According to PET-OMat-S (machine-learned potential), Pt2Cu3 [R-3m] has an elastic modulus C$_{44}$ of 49.10 GPa, a ν (Hill average) of 0.333, a longitudinal wave velocity of the polycrystalline aggregate of 4.376 km/s, a polycrystalline shear wave velocity of 2.192 km/s and a θ$_{D}$ from the mean sound velocity of 306.6 K.
At the r2SCAN meta-GGA level, Bi1 S4 Sb1 Tl2 [C2/m] (+4.5% [100]/[010] shear strain) shows a computed energy band gap of 0.2 eV.
According to PET-OMat-S (machine-learned potential), Ru2 Ta1 Ti1 [P4/mmm] (under uniaxial strain of +2% in the [001] direction, other dimensions fixed) has a strain energy of 5.303 meV/atom and a uniaxial stress (+ tensile, − compressive) of 5.537 GPa.
According to DFT (PBE), Ag1 Cu3 O1 S1 [R3m] has a θ$_{D}$ from the mean sound velocity of 159.0 K.
According to DFT (PBEsol), Hg1 Se1 Te1 Zn1 [P3m1] has a ρ$_{calc}$ of 6.912 g cm⁻³, a nearest-neighbor distance averaged over all atoms of 2.546 Å, a unit-cell parameter a of 4.309 Å, a lattice constant c of 7.060 Å and a Zn-site bond length averaged over the 4 nearest neighbours of 2.586 Å.
According to DFT (PBEsol), nickel (remark: doubtful) has an elastic modulus C$_{12}$ of 182.1 GPa, a ν (Hill average) of 0.290 and a longitudinal wave velocity of the polycrystalline aggregate of 6.331 km/s. As measured, it has a C12 of 147.3 GPa (cubic, single crystal, 298 K), a Poisson's ratio of 0.31 (fcc) and a longitudinal speed of sound of 5608 m/s (293 K, unmagnetized, soft).
According to PET-OMAD-S (machine-learned potential), Hg1 Li2 Sn1 [F-43m] (remark: without LO-TO splitting) has an ω$_{max}$(Γ) of 279 cm-1.
At the r2SCAN+SOC level, C7 Ge5 [P3m1] ((0001) in-plane biaxial strain of -1%) shows a computed energy band gap of 0.0 eV.
At the DFT (PBE) level, Al1 Ga1 In1 P3 [P3m1] (at the lattice parameters of InGaAlAs$_{3}$) shows a computed energy band gap of 0.4 eV.
At the PBE+D3(BJ) level, Al1 Ga1 N2 [R3m] (at p = 0.5 GPa) shows a computed minimum vertical band gap of 2.687 eV.
At the DFT (PBE) level, carbon dioxide [P6$_{2}$22] shows an atomic volume of 8 Å³/atom. In the lab, CO2 (Pa-3) shows a volume of 14.82 Å³/atom (150 K, diffraction).
At the r2SCAN meta-GGA level, B1 Mg6 N1 Zn2 [P4/mmm] shows an atomic volume of 17 Å³/atom.
According to DFT (PBE), Cd3 Cs2 N2 Se1 [P6/mmm] (remark: doubtful) has a lattice constant c of 7.068 Å.
According to DFT (PBE), Co2 Fe1 Mn1 [Cmm2] has a unit-cell parameter a of 2.791 Å, a b of 4.041 Å, a lattice constant c of 16.05 Å, a ρ$_{calc}$ of 8.388 g cm⁻³ and a nearest-neighbor distance averaged over all atoms of 2.441 Å.
According to PBE+D3(BJ), Cd1 Mg1 S8 Zn6 [P-42m] has a computed minimum vertical band gap of 2.233 eV.
At the WC level, rocksalt calcium sulfide shows a hole effective mass (harmonic mean over directions) of 0.487 mₑ.
At the DFT (PBEsol) level, F6 Mg1 Rb2 Zn1 [P4/mmm] ((001) in-plane biaxial strain of +0.75%) shows a computed energy band gap of 4.5 eV.
According to rev-vdW-DF2, B8 Fe1 Mn1 [P2/m] (+2.25% [100]/[010] shear strain) has a N(E) within ~0.2 eV of E$_{F}$ of 0.198 states/eV per atom, a spin polarization ratio near the Fermi energy of -12.04 % and a maximum site-projected spin moment of 0.526 μB.
At the DFT (PBEsol) level, Sr2FeCuO6 [Fm-3m] (-1.2% uniaxial strain along [111]) (remark: doubtful) shows a uniaxial stress (+ tensile, − compressive) of -2.391 GPa.
According to revTPSS, HfZrN2 [P4/mmm] has a N(E) within ~0.2 eV of E$_{F}$ of 0.311 states/eV per atom and an average v$_{F}$ of 10.05 10⁵ m/s.
According to DFT-LDA, Cd1 Sn1 Te2 [P4mm] has an atomic volume of 29 Å³/atom.
At the DFT (PBEsol) level, MnTe [P63/mmc] (+1% uniaxial strain along [11-20]) (remark: not the ground state) shows a computed energy band gap of 0.0 eV. In the lab, MnTe (P63/mmc) shows a band gap of 1.3 eV (roughly, an indirect gap, at liquid-helium temperature, on a bulk sample).
According to DFT (PBEsol), Ba1 O6 Sn1 Ti2 [Amm2] (remark: doubtful) has a hole effective mass (harmonic mean over directions) of 2.299 mₑ.
At the PBE0@PBE level, Mo3 S8 W1 [P-6m2] shows a computed energy band gap of 1.9 eV.
According to DFT (PBE), Ag3 Co1 Cu2 [P4mm] has a N(E) within ~0.2 eV of E$_{F}$ of 0.735 states/eV per atom, a spin polarization ratio near the Fermi energy of -58.07 % and a maximum site-projected spin moment of 1.657 μB.
According to r2SCAN meta-GGA, Ruddlesden–Popper Sr$_{2}$FeO$_{3}$F (opposite spins on successive (001) layers) has a magnetization M of 0.0 μB/atom.
According to DFT (PBEsol), Bi1 Mn1 Pd1 Sb1 [P3m1] (biaxially strained by +1.5% in the (0001) plane, cell otherwise fixed) has a nearest-neighbor distance averaged over all atoms of 2.746 Å, a minimum first-shell distance around Pd of 2.683 Å and a longest Pd–X distance (X = first-shell neighbor) of 2.857 Å.
According to DFT (PBEsol), TaV$_{2}$ Laves phase [Fd-3m] (uniaxial strain ∥ [111]: +0.8%) has a N(E) within ~0.2 eV of E$_{F}$ of 1.290 states/eV per atom, a strain energy of 0.194 meV/atom and a uniaxial stress (+ tensile, − compressive) of 0.752 GPa.
At the r2SCAN meta-GGA level, FePt2Ni [P-6m2] shows a magnetization M of 1.1 μB/atom.
At the WC level, Pb2 S1 Se1 [P4/mmm] shows a minimum optical phonon frequency ω$_{min}$ at the Γ point (imaginary modes negative) of 27.04 cm-1.
According to HSE06@PBE, TaNbSe5 [Cm] has a computed minimum vertical band gap of 1.321 eV.
At the HSE06@PBE level, Mo2 Se3 Te1 [P3m1] shows a computed energy band gap of 1.0 eV. Experiment gives Mo2 Se3 Te1 (alloy, P63/mmc) an optical gap of 1.42 eV (1 layer, photoluminescence peak).